{"formula": "Si₂MoWO₁₀", "sg": "P-1, #2", "xc": "PBEsol", "computed bandgap energy [eV]": 2.1}
{"formula": "Sr2Ca2Mg2AsP3", "sg": "Cm", "case": "+0.75% shear strain between [001] and [010]", "xc": "r2SCAN", "strain energy [meV per atom]": 0.179, "shear stress σ_s [GPa]": 0.302}
{"formula": "CdHg4S2Se3", "sg": "Imm2", "xc": "PBEsol", "bulk modulus [GPa]": 55}
{"formula": "GaAl₂Sc₃N₆", "sg": "P3m1, #156", "xc": "r2SCAN", "remark": "without LO-TO splitting", "top zone-centre optical mode [cm⁻¹]": 797}
{"formula": "BiSeCl", "sg": "P63mc", "xc": "DD-RSH-CAM", "computed direct band gap [eV]": 2.335}
{"formula": "Al₂WTi₃", "sg": "P4/mmm, #123", "xc": "r2SCAN", "average volume per atom [A^3/atom]": 16}
{"formula": "Sn₂Mg₂Se₃Te", "sg": "Cm, #8", "xc": "r2SCAN", "remark": "doubtful", "average electronic part of the relative permittivity": 14.19, "polarization-averaged long-wavelength refractive index": 3.767}
{"formula": "PdHgS2", "sg": "P3m1", "xc": "HSE06", "remark": "doubtful: it relaxed to a cell whose proportions differ from the given one's by over 8%", "average volume per atom [A^3/atom]": 24}
{"formula": "NiCoIr₂", "sg": "C2/m, #12", "xc": "r2SCAN", "remark": "without LO-TO splitting", "top zone-centre optical mode [cm⁻¹]": 262}
{"formula": "GaV₆Sb", "sg": "Pm-3, #200", "xc": "r²SCAN+SOC", "enthalpy of formation [eV/atom]": -0.2}
{"formula": "GaAl₃Mo₄Zr₄", "sg": "Amm2, #38", "case": "(001) plane strained biaxially by +1.2%", "xc": "r2SCAN", "remark": "without LO-TO splitting", "top zone-centre optical mode [cm⁻¹]": 355}
{"formula": "ZrSc₂SrO₆", "sg": "P-3m1, #164", "xc": "PBEsol", "enthalpy of formation [eV/atom]": -3.4}
{"formula": "Al₅As₂Sb₃", "sg": "R3m, #160", "xc": "AM05", "computed direct band gap [eV]": 0.431}
{"formula": "Nb₂SiP", "sg": "P4mm, #99", "xc": "AM05", "near-Fermi-level density of states (DOS, window half-width ≈ 0.2 eV) [states/eV per atom]": 0.517, "mean Fermi speed [10⁵ m/s]": 4.165}
{"formula": "In₄PAsSb₂", "sg": "Pmm2, #25", "case": "(001) plane strained biaxially by +1%", "xc": "optPBE-vdW", "min. optical phonon freq. at Γ (imag. as negative) [cm⁻¹]": 35.46}
{"formula": "NbTaAsP", "sg": "Imm2, #44", "xc": "r2SCAN", "unit-cell parameter a [Å]": 3.367, "unit-cell parameter b [Å]": 3.412, "c lattice constant [Å]": 11.58, "density ρ [g/cm³]": 9.477, "average nearest-neighbor distance ⟨d_NN⟩ [Å]": 2.558, "mean separation ⟨d⟩ between phosphorus and its 6 closest neighbors [Å]": 2.552}
{"formula": "CH₂ClF (HCFC-31)", "sg": "P2₁, #4", "xc": "HSE06+D3", "remark": "doubtful: two programs disagree under rVV10", "unit-cell parameter b [Å]": 4.212, "c lattice constant [Å]": 6.862, "expt.": "a = 6.768, b = 4.148, c = 5.021 Å (30 K, neutron powder diffraction, on the paper's own axes)"}
{"formula": "MnAl5", "sg": "P-62m", "case": "+1.5% biaxial strain in the (0001) plane", "xc": "MN12-SX", "computed bandgap energy [eV]": 0.0}
{"formula": "PtYGe", "sg": "P6₃mc, #186", "xc": "rev-vdW-DF2", "average volume per atom [A^3/atom]": 20}
{"formula": "MnIrCoGe", "sg": "F-43m", "xc": "PBEsol+SOC", "near-Fermi-level density of states (DOS, window half-width ≈ 0.2 eV) [states/eV per atom]": 0.291, "maximum local spin moment [Bohr magnetons]": 3.284, "largest magnitude of the atomic orbital moment μ_L [Bohr magnetons]": 0.058}
{"formula": "ZrAuZn2", "sg": "Fm-3m", "xc": "SCAN+rVV10", "average volume per atom [A^3/atom]": 16}
{"formula": "AlFe₂La", "sg": "R-3m, #166", "xc": "PBEsol", "min. optical phonon freq. at Γ (imag. as negative) [cm⁻¹]": 95.56}
{"formula": "Al₂GaScN₄", "sg": "P-42m, #111", "case": "(001) plane strained biaxially by +1%", "xc": "WC", "computed direct band gap [eV]": 3.234}
{"formula": "GeSi₅C₆", "sg": "P31m, #157", "xc": "evGW0@r²SCAN", "computed bandgap energy [eV]": 3.2}